DFT results

At the LDA level, Cd_Ga (site 4 of 5) in monoclinic As2Ga5InP4 (Cm, #8) (1/15 substitution) (remark: doubtful: it includes the strain energy of another functional's geometry) shows a substitution energy of 1.2 eV.
At the PBEsol level, S_F in rhombohedral CuF3 (R-3c, #167) (1/24 substitution) (remark: doubtful: the moment doesn't fit the electron count, so bands are partly filled on this k-mesh) shows a net spin moment of the cell of 0.713 μB and a largest spin moment on one atom of 0.572 μB.
According to HSE06, Bi_Sb (site 4 of 6) in monoclinic GaIn5Sb6 (Cm, #8) (1/18 substitution) has a calculated gap between filled and empty levels of 0.115 eV.
At the SevenNet-l3i5+D3(BJ) (machine-learned potential) level, rhombohedral BaF6Os (R-3m, #166) shows a shear modulus (Hill average) of 17.81 GPa, a Young's modulus (Hill average) of 47.71 GPa, an elastic constant C11 of 70.34 GPa, an elastic constant C12 of 37.24 GPa, an elastic constant C13 of 33.05 GPa and an elastic constant C33 of 101.2 GPa.
At the SG4 level, W_Ta in L12 Co3Ta (1/8 substitution) shows a substitution energy of 0.6 eV.
According to r2SCAN, the (110) surface of tetragonal Au4MgTi (P4/mmm, #123) (9.6-Å-thick slab) has a mean distance to the nearest neighbour of 2.760 Å, a distance between the film's outermost nuclei of 7.479 Å and a shortest distance between two atoms of 2.706 Å.
At the HSE06 level, Ga_Zn (site 2 of 2) in rhombohedral BaPdZn2 (R3m, #160) (1/16 substitution) shows a density of states within about 0.4 eV of the Fermi level of 0.448 states/eV per atom.
According to optB88-vdW, Sb_Te (site 2 of 2) in trigonal Cd3S4Te2Zn3 (P3m1, #156) (1/8 substitution) (remark: doubtful: it includes the strain energy of another functional's geometry) has a substitution energy of 1.3 eV.
According to PBEsol, Ni3Cu2 (R-3m) has a volume of 11 Å³ per atom.
At the PBEsol level, Ni_Pd (site 2 of 3) in rhombohedral Pd3RhTe6 (R3, #146) (1/12 substitution) (remark: doubtful) shows a density of states within about 0.4 eV of the Fermi level of 0.488 states/eV per atom.
According to vdW-DF2, V_Cu[0] in monoclinic CuSe2Y (P21/c, #14) (supercell size: 32 atoms) has a calculated widest gap near the Fermi level of 1.066 eV and a calculated gap between filled and empty levels of 0.000 eV.
At the HSE06 level, the (11-20) surface of rhombohedral In2O3 (R-3, #148) (11.1-Å-thick slab) shows a calculated band gap of 2.4 eV. In experiments on bulk In2O3 (bixbyite, Ia-3), the band gap is 2.93 eV.
At the r2SCAN+SOC level, the (100) surface of ThRuSi3 (I4mm) (6.3 Å film) shows a surface energy of 1.5 J/m².
At the HSE03 level, the (101) surface of tetragonal FeGa5Ru4 (P4/mmm, #123) (11.7-Å-thick slab) (remark: doubtful) shows a work function of 3.9 eV.
At the r2SCAN+rVV10 level, the (0001) surface of VCo3Ni3 (P63/m) (10.0 Å film) (remark: doubtful) shows a net moment of 0.7 μB per atom.
At the HSE06 level, Cl_O (site 2 of 5) in rhombohedral MgO5Zn4 (R3m, #160) (1/20 substitution) shows a calculated widest gap near the Fermi level of 2.212 eV and a calculated gap between filled and empty levels of 0.000 eV. In experiments on Mg0.2Zn0.8O (wurtzite, P63mc), the band gap is 3.58 eV (film, 300 K, UV-Vis transmittance and reflectance).
According to EAM (force field), hexagonal Ag2AuPt (P-6m2, #187) has a bulk modulus of 156 GPa.
According to B3PW91, Ti_Cr in tetragonal Cr2MgTe4 (I41/amd, #141) (1/8 substitution) has a calculated widest gap near the Fermi level of 0.960 eV, a calculated gap between filled and empty levels of 0.960 eV, a net spin moment of the cell of 22 μB and a largest spin moment on one atom of 3.252 μB.
At the PBEsol level, the (001) surface of monoclinic BiCuO3 (P21/c, #14) (16.7-Å-thick slab) shows an ionization potential of 5.4 eV.
At the r2SCAN level, Zr5NbB4C (C2/m) shows a volume of 15 Å³ per atom.
According to B1WC, hexagonal FrPo2Y (P63/mmc, #194) has a calculated widest gap near the Fermi level of 1.916 eV and a calculated gap between filled and empty levels of 1.916 eV.
At the optB88-vdW level, Mo2Se3Te (C2/m) shows a hole mass (harmonic mean over directions) of 1.173 m_e.
According to HSE06, P substituting for N (site 2 of 2) in Y5ScN6 (C2/m) (1 in 24) has a calculated widest gap near the Fermi level of 0.864 eV and a calculated gap between filled and empty levels of 0.864 eV.
At the r2SCAN+rVV10 level, TaSe3 (P21/m) shows a density of states within about 0.4 eV of the Fermi level of 0.170 states/eV per atom.
At the r2SCAN level, Hf_Ta (site 1 of 2) in orthorhombic IrTa (Pmma, #51) (1/12 substitution) shows a density of states within about 0.4 eV of the Fermi level of 0.741 states/eV per atom.
According to PBEsol+D3(BJ), the (11-20) surface of rhombohedral Mg3N2 (R-3c, #167) (8.1-Å-thick slab) has a calculated smallest direct gap of 0.489 eV. In experiments on bulk Mg3N2 (Ia-3), the band gap is 2.8 eV.
At the PBEsol level, Sb_Al in cubic AlFe3 (Fm-3m, #225) (1/8 substitution) shows a density of states within about 0.4 eV of the Fermi level of 0.971 states/eV per atom, a spin polarisation near the Fermi level of -20.29 % and a largest spin moment on one atom of 2.446 μB.
At the evGW0@PBEsol level, an isolated sheet of monoclinic Bi2I2STe (Pm, #6) (1-layer-thick film) shows a calculated smallest direct gap of 3.120 eV.
According to PBEsol, the (100) surface of tetragonal BaGa (I4/mmm, #139) (7.3-Å-thick slab) has a work function of 3.0 eV.
According to PBEsol, monoclinic La8P8SSe7 (Pm, #6) has a hole mass (harmonic mean over directions) of 4.869 m_e and an energy of mixing from LaPS and LaPSe in the Pnma structure of 6.324 meV/atom.
According to HSE06, triclinic Al5As4InP2 (P1, #1) has a calculated widest gap near the Fermi level of 2.326 eV and a calculated gap between filled and empty levels of 2.326 eV.
According to PBEsol, the (100) surface of tetragonal CuPd2Ta (I4/mmm, #139) (5.8-Å-thick slab) has a density of states within about 0.2 eV of the Fermi level of 1.172 states/eV per atom.